First-principles data

Formula; Space group; System; Theory; Remark; Result; measured
hexagonal thallium cobalt trichloride (TlCoCl₃); P6₃/mmc; -2.4% biaxial strain in the (10-10) plane, other dimensions held; DFT-PBEsol; -; "mean distance to the closest neighbouring atom 2.549 Å; minimum distance from Co to its nearest neighbors 2.354 Å; longest Co bond length in the first coordination shell 2.373 Å"; -
HfZr2PbO8; I-42m; at 5 GPa; mTASK; -; computed energy gap 3.27 eV; -
monoclinic CsRbAuP; P2₁/m; -; r2SCAN+D3(BJ)-ATM; doubtful; "relative permittivity εr (electronic contribution, averaged over directions) 6.139; zero-frequency electronic refractive index (directional average) 2.478"; -
hexagonal ScZn₂Al₃; P6/mmm; -; hybrid DFT (HSE06); -; DOS near EF (about ±0.2 eV) 0.323 states/eV per atom; -
SnGe5SiC; Pm; -; GFN1-xTB (tight binding); -; "shear modulus (VRH average) 30.19 GPa; Young's modulus (Voigt–Reuss–Hill average) 80.43 GPa; maximum zone-centre vibrational frequency of the computational cell 622.8 cm^-1; Poisson's ratio νH in the Hill approximation 0.332; Vickers hardness HV from an empirical formula 4.559 GPa; polycrystalline P-wave velocity 4.868 km/s"; -
TaRu3; P63/mmc; -; r2SCAN+rVV10; -; computed energy gap 0.00 eV; -
3R-cuprous aluminate; -; +1% uniaxial strain along [0001]; DFT-PBEsol; -; "min. optical phonon freq. at Γ (imag. as negative) 153.0 cm^-1; isotropic average of the lattice thermal conductivity tensor at room temperature 60.34 W m-1 K-1; in-plane (⊥ c) lattice thermal conductivity at room temperature 54.90 W m-1 K-1; κL along the c axis at room temperature 71.21 W m-1 K-1; average lattice thermal conductivity of the isotopically pure crystal at room temperature 61.14 W m-1 K-1"; unstrained CuAlO2 (delafossite, R-3m): thermal conductivity 3.5 W/(m K) (298 K, bulk material), thermal conductivity 3.5 W/(m K) (298 K)
triclinic IBrCl₂; P1̄; at 2 GPa; HSE06+D3; -; min. optical phonon freq. at Γ (imag. as negative) 51.81 cm^-1; -
hexagonal ZnMoN₂; P6₃/mmc; +0.75% biaxial strain in the (10-10) plane; hybrid DFT (HSE06); -; cell volume per atom 9.8 Å³/atom; -
trigonal RuRhPbO₆; P312; at 8 GPa; DFT-PBEsol; doubtful; min. optical phonon freq. at Γ (imag. as negative) -48.70 cm^-1; -
monoclinic Pd₄AuIn; C2/m; at 12 GPa; PET-MAD-S 1.6 (machine-learned potential); -; min. optical phonon freq. at Γ (imag. as negative) 108.2 cm^-1; -
β-TaNO; P2₁/c; +2% biaxial strain in the (001) plane; vdW-DF2; -; cell volume per atom 11.8 Å³/atom; unstrained TaNO (P21/c): volume 10.76 Å³/atom (diffraction)